RbFeMo2O8 (rubidium iron molybdate) (space group No. 147) by AM05 (remark: not the ground state) => largest spin moment on one atom 3.972 μB [expt.: ordered moment = 3.9 μB (for Fe)]
Y3Zr3TaN8 (space group R-3m) by OFR2 => density of states within about 0.4 eV of the Fermi level 0.181 states/eV per atom
GdNbO4 (space group P2/c) by SevenNet-l3i5 (machine-learned potential) => formation energy -3.1 eV per atom
BaSrF2 (space group R-3m) by DFT-HSE06 => density of states within about 0.2 eV of the Fermi level 0.191 states/eV per atom, mean Fermi velocity 3.110 10⁵ m/s
Ni4TiHf2Si4 (space group No. 71), silver dopant on a nickel site (Ag_Ni), substitution level 1/12 by DFT-HSE06 => density of states within about 0.4 eV of the Fermi level 0.261 states/eV per atom
LiIrPb2O6 (space group R3), Ga substituting for Pb (site 2 of 2), 1 in 8 by DFT-r2SCAN => lattice constant a 5.540 Å, lattice constant c 13.74 Å, mean distance from the doped site to its 6 nearest neighbours 2.089 Å, change in volume per atom -3.109 %
MoZnF6, freestanding sheet by HISS => electron affinity 5.3 eV
GaAl4P2Sb3 (space group Imm2) by DFT-PBEsol => volume 25 Å³ per atom
TiSi4C5 (space group No. 44), neutral titanium vacancy defect (Vac_Ti), relative to the pure elements, supercell of 50 atoms by DFT-HSE06 => formation energy 7.0 eV
CoFe3Ta2 (space group No. 194), (10-10) surface, film thickness 12.2 Å by DFT-PBEsol => net magnetic moment 0.6 μB per atom
InAg2MgF7 (space group No. 74), thallium dopant on an indium site (Tl_In), substitution level 1/4 by DFT-HSE06 (remark: doubtful: it includes the strain energy of another functional's geometry) => substitution energy 3.2 eV
Ag2Cu4O7F (space group P1), middle pair by DFT-PBEsol => density of states within about 0.4 eV of the Fermi level 0.475 states/eV per atom, interaction energy of the pair (negative for attraction) -0.105 eV